Simulation summary

[DFT (PBE)] yttrium orthoniobate [Imm2, no. 44]: cell volume per atom = 22.2 A^3/atom; vs experimental value: YNbO4 (C2/c): volume = 12.22 Å³/atom (diffraction)
[r2SCAN meta-GGA] NbSiCSn [Cm, no. 8], under an applied pressure of 0.5 GPa: cell volume per atom = 16.3 A^3/atom
[r²SCAN+rVV10] ordered MoS0.5Se1.5 [P3m1, no. 156]: cell volume per atom = 20.0 A^3/atom
[DFT-LDA] Ti3TaCo12 [R-3m, no. 166]: cell volume per atom = 10.8 A^3/atom
[DFT (PBE)] Ni3Ru2Al3 [Pmm2, no. 25]: cell volume per atom = 12.7 A^3/atom
[DFT (PBE)] YZn5 [P6/mmm, no. 191]: cell volume per atom = 16.9 A^3/atom; vs experimental value: volume = 17.00 Å³/atom (diffraction)
[PBE+U] EuV6Ge6 [P6/mmm, no. 191]: cell volume per atom = 15.9 A^3/atom
[DFT (PBE)] Li2HfO3 [C2/m], +3% biaxial strain in the (001) plane: cell volume per atom = 11.5 A^3/atom
[PW91] Li2TaNbO6 [R-3, no. 148], under uniaxial strain of -2% in the [1-100] direction: cell volume per atom = 10.8 A^3/atom
[rigid-ion Morse (force field)] zinc tin trioxide [R3c, no. 161]: cell volume per atom = 11.0 A^3/atom
[DFT (PBE)] ordered Mg0.5Zn0.5O [P-4m2, no. 115]: cell volume per atom = 12.3 A^3/atom
[DFT (PBEsol)] MgHgBi [F-43m, no. 216]: cell volume per atom = 27.8 A^3/atom